RbTe2O4Cl [P4/mmm] by r2SCAN+rVV10 => volume 16.9 Å³ per atom
MgAg2Cd [Fm-3m] by DFT (PBE) => energy of formation -0.18 eV per atom
silicon doped with 3×10¹³ cm⁻³ of aluminum at a strain of +0.55% by VASP (PBEsol) (remark: the next with an even envelope) => splitting to the next level 29.1 meV
Ga3AlO6 [R3] by r2SCAN meta-GGA => binding energy of a hydrogen-like donor 30.21 meV, orbital radius of a hydrogen-like donor 18.3 Å, static permittivity that screens a point charge 12.9
Rh-terminated Rh/Pd bilayer on Au(111) with an imposed strain of +2% at T = 400 °C and P = 100 Pa by our DFT code (PBE) => barrier of O + H 1.53 eV, barrier of OH + H 1.51 eV
sodium tungstate [Fddd] by r2SCAN meta-GGA => energy of formation -2.29 eV per atom [expt.: Na2WO4 (Fd-3m): formation enthalpy -370.2 kcal/mol (298 K)]
LuAsSe [P4/nmm] by HSE06 hybrid DFT => calculated band gap 0.00 eV
Ru2CuAl3 [P4/mmm], (001) surface by r2SCAN meta-GGA => adsorption energy of whole H2 in r2SCAN -0.17 eV
HfOsPt2(0001) [P-3m1] by r2SCAN meta-GGA => surface energy 2.02 J/m²
ThFe2Si2 [I4/mmm] by r2SCAN meta-GGA => volume 16.4 Å³ per atom
lead chloride [Fm-3m] by r2SCAN meta-GGA => shear modulus 13 GPa, Young's modulus 35 GPa [expt.: PbCl2 (orthorhombic, Pnma): shear modulus 10.24 GPa (single crystal, 298 K, isotropic Hill average from single-crystal elastic constants, Brillouin scattering)]
V9Pt(100) [P4/m] by DFT (PBE) => surface energy 2.59 J/m²
rutile-type zirconia by r2SCAN+rVV10 => net moment 0.00 μB per atom
Na2SeO4 [Fddd] by r2SCAN meta-GGA => volume 13.8 Å³ per atom [expt.: volume 13.94 Å³/atom (diffraction)]
Li2BeSiO4 [Pc], neutral Si vacancy by r2SCAN meta-GGA => change of the net moment by a vacancy 0.00 μB
LuTcO5 [I-4] by r2SCAN+rVV10 => density 5.42 g/cm³, energy above competing phases 138 meV/atom, cohesive energy 5.83 eV/atom
orthorhombic tungsten diphosphide(010) by PET-MAD => transition-state energy for splitting H2 by a learned potential, which relaxed the structures 0.21 eV, adsorption energy of whole H2 by a learned potential, which relaxed the structures -0.09 eV, energy of H2's fragments side by side by a learned potential, which relaxed the structures -0.02 eV
BaLaGa(010) [Cmcm] by DFT (PBE) => surface energy 0.23 J/m²
potassium hexafluorohafnate [C2/c] by r2SCAN meta-GGA => density 4.80 g/cm³, energy above competing phases -12 meV/atom, cohesive energy 5.19 eV/atom [expt.: density 4.76 g/cm³]
ZnIr2S4 [Fd-3m] by r2SCAN meta-GGA => energy of formation -0.64 eV per atom
antiperovskite rubidium auride oxide [Pm-3m] by r2SCAN+rVV10 => net moment 0.00 μB per atom
BAs grown in a hydrogen ambient (10^0 bar, 800 °C, anion share 1) with Be at a doping level of 10^19.51 cm⁻³ by VASP (PBEsol with hybrid band edges) => log10 of the holes per cm³ 19.51, log10 of the compensating charge per cm³ 12.44, supersaturation 0.244 eV
NdNi2Sb2 [Pnma], no spin by r2SCAN meta-GGA => volume 19.8 Å³ per atom
BaLa4Y5(0001) [P-3m1] by DFT (PBE) => surface energy 0.43 J/m²
AcRhN(001) [P4_2/mmc] by r2SCAN meta-GGA => work function 2.12 eV
Rb3K5Nb8N16 [P-1] by r2SCAN meta-GGA => volume 18.5 Å³ per atom
germanium monosulfide [P2_1/c] by r2SCAN+D4 => density 4.03 g/cm³, energy above competing phases 30 meV/atom [expt.: GeS (amorphous): density 3.31 g/cm³ (freshly precipitated powder)]
antimony phosphate [P2_1/m] by BEEF-vdW => calculated band gap 4.17 eV
Dy3Ni6Si2 [Im-3m] by r2SCAN meta-GGA => energy of formation -0.67 eV per atom
RbYO2 [R-3m] by r2SCAN+rVV10 => net moment 0.00 μB per atom
Sn center in Al25Ga22In1N48 by HSE (32% exact exchange) => energy over the unstrained binaries 20 meV per cation
AgCuI2 [P4/nmm] by HSE06 hybrid DFT => calculated least direct gap 2.32 eV